Formula, Space group, System, experiment, Method, Remark, Result
monoclinic Cr3Se4(001) surface, -, 11.4 Å film, -, GGA-PBEsol, -, work function φ 4.82 eV
Ti2CN, R-3m, "(10-10) surface, 3.5 Å film", -, r²SCAN, -, N(E) within ~0.2 eV of E_F 0.337 states/eV per atom
Ti-Sn compound Ti2Sn, #194, "(11-20)-oriented surface, 7.0 Å film", -, LDA, -, work function φ 4.53 eV
GeN4Si2, #11, "neutral interstitial H (H_{i}), 28-atom cell", -, GGA-PBEsol, doubtful, net μ_spin per cell 0.167 μ_B; highest spin moment of any atom 0.019 μ_B
Ge-IV, -, "substitutional Si atom (SiGe), 1 in 32", -, GGA-PBE, -, ΔE_sub 0.26 eV
InGa3TeSe3, P3m1, -, -, PET-OMat-S+D3(BJ) (machine-learned potential), -, ΔH_f -0.43 eV per atom
PtAgCu2, Pmm2, "(110) surface, 4.4 Å film", -, GGA-PBEsol, -, calculated electronic band gap 0.00 eV
ordered Ta0.75Nb0.25, #225, -, -, r²SCAN, -, mean atomic volume 18.1 Å^3/atom
lithium barium nitride (LiBa3N), #194, "In on the Li site (InLi), 1 in 6", -, r²SCAN, -, N(E) within ~0.4 eV of E_F 0.715 states/eV per atom
2H-GaP, -, -, GaP (F-43m): volume 20.24 Å³/atom (diffraction), GFN1-xTB (tight binding), -, mean atomic volume 22.5 Å^3/atom
Ti-W compound TiW2, #69, "(100)-oriented surface, 9.5 Å film", -, EAM (force field), -, surface energy 2.45 J/m²
Pb4S2Se3Sn, #166, -, -, SevenNet-0 (machine-learned potential), -, bulk modulus B 46 GPa
Ba2YInSe5, Cmc21, -, -, LDA, doubtful: it includes the strain energy of another functional's geometry, ΔH_f -1.64 eV per atom
cobalt nickel silicide (Co3NiSi8), #139, "Fe on the Ni site (FeNi), 1 in 4", -, GGA-PBEsol, -, N(E) within ~0.4 eV of E_F 0.325 states/eV per atom
FeSi-type CrSi, -, -, -, GGA-PBE, -, N(E) within ~0.2 eV of E_F 1.039 states/eV per atom
C4Si, R-3m, "neutral Si vacancy, 70-atom cell, C-rich", -, r²SCAN+rVV10, -, energy of formation 6.10 eV
hafnium selenide (HfSe2), #14, "(001)-oriented surface, 13.2 Å film", -, HSE06@PBE, -, electron affinity (EA) 3.98 eV
Mn2V2O7, C2/m, "neutral O vacancy (3-fold site), 33-atom cell, from the pure elements", -, r²SCAN+rVV10, doubtful: it includes the strain energy of another functional's geometry, energy of formation 4.49 eV
Ru-Cu-Al compound RuCuAl4, #166, "neutral interstitial H (H_{i}), 24-atom cell", -, GGA-PBEsol, -, N(E) within ~0.4 eV of E_F 0.374 states/eV per atom
AlGaSb2, P-4m2, -, -, PBE+D4, -, bulk modulus B 54 GPa
PbSiGe2, P3m1, -, -, GGA-PBEsol, -, mean atomic volume 26.0 Å^3/atom
rhombohedral Cl3Cr, -, -, Cl3Cr (P3212): volume 22.60 Å³/atom (diffraction), LDA, -, mean atomic volume 20.0 Å^3/atom
ScPb2TaO6, Amm2, "neutral Pb vacancy, 30-atom cell", -, AM05, -, calculated width of the largest electronic gap close to E_F 1.798 eV; calculated HOMO-LUMO gap 0.682 eV
CsCl-type RuTi, -, "neutral interstitial O (O_{i}), 32-atom cell, Ru-rich", -, GGA-PBE, -, energy of formation -1.17 eV